First-principles data

We ran GLLB-SC on In<sub>2</sub>GaP<sub>3</sub> (Imm2, #44) (ε = +1.5% along [100], all other strain components zero) and found that its electron effective mass is 0.11 m_e. When unstrained Na2O (Fm-3m) is measured, the static permittivity is 15 (at 450 MHz). When antifluorite Na<sub>2</sub>O (ε = +2.4% along [111], all other strain components zero) is calculated with LDA, the low-frequency dielectric constant is 7.0. Experiment gives PbBi2Nb2O9 (I4/mmm) at ambient pressure a = 3.887, c = 25.53 Å (diffraction). We ran PBE+D3(BJ) on PbBi2Nb2O9 (I4/mmm) (at 16 GPa) and found that its lattice parameter along the a axis is 3.868 Å, its unit-cell parameter c is 22.77 Å, its mass density is 9.310 g/cm³, its ⟨d<sub>NN</sub>⟩ is 2.069 Å, its minimum first-shell coordination distance d<sub>min</sub> of Pb is 2.716 Å and its maximum first-shell Pb–neighbour separation r<sub>max</sub> is 2.735 Å. We ran PBE0@PBE on ordered Ge<sub>0.5</sub>Si<sub>0.5</sub>O<sub>2</sub> (Cmmm, #65) (+0.75% isotropic strain within the (001) plane) and found that its calculated electronic band gap is 5.18 eV. We ran MACE-MPA-0 (machine-learned potential) on CaSnZr2O6 (Pmm2) (remark: doubtful: it relaxed to a cell whose proportions differ from the given one's by over 8%; without LO-TO splitting) and found that its top zone-centre optical mode is 707 cm-1. When ReSTe (P-6m2, #187) is calculated with PBE+D3(BJ), the E<sub>f</sub> is -0.06 eV atom⁻¹. We ran HSE06@PBE on Pb<sub>6</sub>W<sub>2</sub>O<sub>10</sub>Br<sub>3</sub>Cl (Amm2, #38) (+1% uniaxial strain parallel to [001]) and found that its calculated electronic band gap is 3.60 eV. When Mg<sub>3</sub>ZnGe<sub>2</sub>Si<sub>2</sub>N<sub>8</sub> (P1, #1) is calculated with PET-OMat-S (machine-learned potential), the mean atomic volume is 11.4 Å^3/atom. When NbTi3O8 (Immm) (-0.5% biaxial strain in the (001) plane) is calculated with PBEsol, the strain energy per atom is 1.102 meV/atom and the average in-plane normal stress (+ tensile, − compressive) is -3.011 GPa. When Zr<sub>3</sub>CN<sub>2</sub> (C2/m, #12) is calculated with PBE, the mean atomic volume is 12.4 Å^3/atom. When ordered AlAs<sub>0.75</sub>Sb<sub>0.25</sub> (Amm2, #38) is calculated with PBE+D3, the incompressibility is 64 GPa. When NiCuAl (I4mm) is calculated with PBEsol (remark: without LO-TO splitting), the top zone-centre optical mode is 313 cm-1. When ordered Ta<sub>0.5</sub>Nb<sub>0.5</sub>C (P4/mmm, #123) is calculated with PBEsol, the mean atomic volume is 11.0 Å^3/atom. We ran AM05 on TaWRe2P4 (Amm2) and found that its mean atomic volume is 14.2 Å^3/atom. We ran r²SCAN on CoPt2NiGe4 (Pm) (+1.6% uniaxial strain along [100]) and found that its near-Fermi-level density of states (DOS, window half-width ≈ 0.2 eV) is 0.338 states/eV per atom, its strain energy per atom is 1.675 meV/atom and its uniaxial tensile stress (negative in compression) is 2.215 GPa. We ran PBE on Hf<sub>3</sub>GeO<sub>8</sub> (Pmm2, #25) and found that its calculated minimum direct energy gap is 1.980 eV.